Formula & Symmetry & Method & Remark & net magnetization [μB per atom] & experiment \\
\hline
La$_{3}$CuO & Cmcm, orthorhombic & DFT (r2SCAN) & - & 0.00 & - \\
K(O$_{2}$)$_{4}$ & P1, triclinic & DFT (r2SCAN) & - & 0.33 & - \\
zirconium(III) chloride & P6$_{3}$/mcm, hexagonal & RPBE & - & 0.00 & - \\
Ca4SnAs & P4/mmm & DFT (r2SCAN) & - & 0.00 & - \\
Sr$_{8}$PdGa$_{2}$ & C2/m, monoclinic & r2SCAN+rVV10 & - & 0.00 & - \\
La$_{4}$PdN$_{2}$ & Cmcm, orthorhombic & DFT (r2SCAN) & - & 0.00 & - \\
CsCoPuCl6 & #4 & r2SCAN+U+rVV10 & - & 0.22 & - \\
NaO2 & Pbca & DFT (r2SCAN) & - & 0.33 & - \\
vanadium(IV) telluride & P6$_{3}$/mmc, hexagonal & r2SCAN+rVV10 & - & 0.03 & - \\
CaYAg & I4mm, tetragonal & DFT (r2SCAN) & - & 0.00 & - \\
BaSrNiIr & R3m, rhombohedral & r2SCAN+rVV10 & - & 0.00 & - \\
Pu$_{2}$HCl$_{8}$ & P-1, triclinic & r2SCAN+rVV10 & - & 0.82 & - \\
Na$_{4}$Pu$_{3}$TiS$_{8}$ & C2/m, monoclinic & DFT (r2SCAN) & - & 1.00 & - \\
delafossite copper(I) ferrite & - & PBE0 & in its own antiferromagnetic order & 0.00 & saturation moment per atom = 1.25 μB (delafossite, rhombohedral, powder, in a saturating field, 8 K, pulsed-field magnetization) \\
Cs$_{2}$CoPu$_{3}$O$_{12}$ & P-1, triclinic & r2SCAN+U & - & 0.50 & - \\
Ba$_{5}$P$_{3}$ & C2/m, monoclinic & r2SCAN+rVV10 & - & 0.00 & - \\